At the GGA-PBEsol level, PtRhFeV [Pmmm, No. 47] (remark: doubtful; without LO-TO splitting) shows a highest phonon wavenumber at q = 0 (without LO–TO splitting) of 230 cm-1.
According to r²SCAN, 2H-silicon carbide (-1.5% biaxial strain in the (11-20) plane) (remark: without LO-TO splitting) has a highest phonon wavenumber at q = 0 (without LO–TO splitting) of 880 cm-1. Experiment gives unstrained SiC (3-layer polytype, F-43m) a highest zone-centre phonon of 795 cm⁻¹ (Raman).
At the GGA-PBEsol level, ordered Mg0.5Cd0.5S0.5Se0.5 [P3m1, No. 156] (at 3 GPa) (remark: without LO-TO splitting) shows a highest phonon wavenumber at q = 0 (without LO–TO splitting) of 341 cm-1.
According to PET-MAD-S 1.6 (machine-learned potential), AlBNAs [Pmm2] (remark: without LO-TO splitting) has a highest phonon wavenumber at q = 0 (without LO–TO splitting) of 759 cm-1.
At the HSE12s level, HgNaSbTe4 [I-4, No. 82] (remark: without LO-TO splitting) shows a highest phonon wavenumber at q = 0 (without LO–TO splitting) of 207 cm-1.
At the r²SCAN level, ThCdAg2Te4 [P2/m, No. 10] (remark: without LO-TO splitting) shows a highest phonon wavenumber at q = 0 (without LO–TO splitting) of 141 cm-1.
According to PET-MAD-S 1.6+D3(BJ) (machine-learned potential), BiCaS2Br [C2/m, No. 12] (remark: without LO-TO splitting) has a highest phonon wavenumber at q = 0 (without LO–TO splitting) of 296 cm-1.
According to GGA-PBEsol, ordered Mg0.25Cd0.75Se0.75Te0.25 [P3m1, No. 156] (remark: without LO-TO splitting) has a highest phonon wavenumber at q = 0 (without LO–TO splitting) of 279 cm-1.
According to r²SCAN, B4AlSb3As2 [Imm2, No. 44] (remark: without LO-TO splitting) has a highest phonon wavenumber at q = 0 (without LO–TO splitting) of 615 cm-1.
At the GGA-PBEsol level, RbH2I [Pmmn, No. 59] (remark: without LO-TO splitting) shows a highest phonon wavenumber at q = 0 (without LO–TO splitting) of 4169 cm-1.
According to SevenNet-0 (machine-learned potential), ordered Hf0.5Zr1.5Pd [P4mm, No. 99] (remark: without LO-TO splitting) has a highest phonon wavenumber at q = 0 (without LO–TO splitting) of 203 cm-1.
At the DFT-LDA level, beta1-AlCu3 [Fm-3m, No. 225] (+2% uniaxial strain along [001]) (remark: without LO-TO splitting) shows a highest phonon wavenumber at q = 0 (without LO–TO splitting) of 301 cm-1.
According to GGA-PBEsol, PbCdAgNaO4 [I-4, No. 82] (remark: without LO-TO splitting) has a highest phonon wavenumber at q = 0 (without LO–TO splitting) of 513 cm-1.
At the GGA-PBEsol level, CrC [Cmcm] (remark: without LO-TO splitting) shows a highest phonon wavenumber at q = 0 (without LO–TO splitting) of 672 cm-1.
At the r²SCAN level, InWTi2 [P4/mmm, No. 123] (+1% uniaxial strain along [110]) (remark: without LO-TO splitting) shows a highest phonon wavenumber at q = 0 (without LO–TO splitting) of 292 cm-1.
At the DFT-LDA level, 3R-molybdenum disulphide [R3m, No. 160] (remark: without LO-TO splitting) shows a highest phonon wavenumber at q = 0 (without LO–TO splitting) of 470 cm-1. In the lab, MoS2 (P63/mmc) shows a highest zone-centre phonon of 470 cm⁻¹ (300 K, infrared reflectivity).
According to GGA-PBEsol, Al2NP [P3m1] (remark: without LO-TO splitting) has a highest phonon wavenumber at q = 0 (without LO–TO splitting) of 719 cm-1.
At the r²SCAN level, orthorhombic lanthanum scandate (+2.4% uniaxial strain along [010]) (remark: without LO-TO splitting) shows a highest phonon wavenumber at q = 0 (without LO–TO splitting) of 664 cm-1.
At the rVV10 level, trichloroborane (BCl3) [P6_3/m, No. 176] (at 3 GPa) (remark: without LO-TO splitting) shows a highest phonon wavenumber at q = 0 (without LO–TO splitting) of 897 cm-1.
According to GGA-PBEsol, ZnRbP [P6_3/mmc, No. 194] (on the lattice of KZnP) (remark: without LO-TO splitting) has a highest phonon wavenumber at q = 0 (without LO–TO splitting) of 334 cm-1.
According to GAM, strontium peroxide (SrO2) [Cmcm, No. 63] (-2% uniaxial strain along [100]) (remark: without LO-TO splitting) has a highest phonon wavenumber at q = 0 (without LO–TO splitting) of 830 cm-1. As measured, unstrained SrO2 (I4/mmm) has a highest zone-centre phonon of 865 cm⁻¹ (powder, Raman).
According to SevenNet-0 (machine-learned potential), FeAuO2 [R-3m, No. 166] (remark: without LO-TO splitting) has a highest phonon wavenumber at q = 0 (without LO–TO splitting) of 468 cm-1.
According to MACE-MPA-0 (machine-learned potential), TaMo3N4 [P-3m1] (remark: without LO-TO splitting) has a highest phonon wavenumber at q = 0 (without LO–TO splitting) of 589 cm-1.
At the MACE-MPA-0+D3(BJ) (machine-learned potential) level, GaMgLiO3 [Imm2, No. 44] (remark: without LO-TO splitting) shows a highest phonon wavenumber at q = 0 (without LO–TO splitting) of 573 cm-1.
At the rVV10 level, YLiCl4 [C2/m, No. 12] (remark: without LO-TO splitting) shows a highest phonon wavenumber at q = 0 (without LO–TO splitting) of 301 cm-1.
At the r²SCAN level, AlGa4N2As3 [R3m, No. 160] (on the lattice of Ga4AlN2P3) (remark: without LO-TO splitting) shows a highest phonon wavenumber at q = 0 (without LO–TO splitting) of 744 cm-1.
At the SevenNet-0 (machine-learned potential) level, Ga3AlN3As [Cm, No. 8] (remark: without LO-TO splitting) shows a highest phonon wavenumber at q = 0 (without LO–TO splitting) of 573 cm-1.
At the HSE level, GaB4P4Sb [Imm2] (remark: without LO-TO splitting) shows a highest phonon wavenumber at q = 0 (without LO–TO splitting) of 762 cm-1.
At the GGA-PBEsol level, MgAgZn2 [P4/mmm] (remark: without LO-TO splitting) shows a highest phonon wavenumber at q = 0 (without LO–TO splitting) of 260 cm-1.
At the GGA-PBEsol level, ZnPt7 [Fm-3m, No. 225] (remark: without LO-TO splitting) shows a highest phonon wavenumber at q = 0 (without LO–TO splitting) of 211 cm-1.
According to GGA-PBEsol, B4PAsSb2 [Amm2] (-0.75% biaxial strain in the (010) plane) (remark: without LO-TO splitting) has a highest phonon wavenumber at q = 0 (without LO–TO splitting) of 703 cm-1.
According to rev-vdW-DF2, CuAuRb2Se2 [C2/m, No. 12] (remark: without LO-TO splitting) has a highest phonon wavenumber at q = 0 (without LO–TO splitting) of 299 cm-1.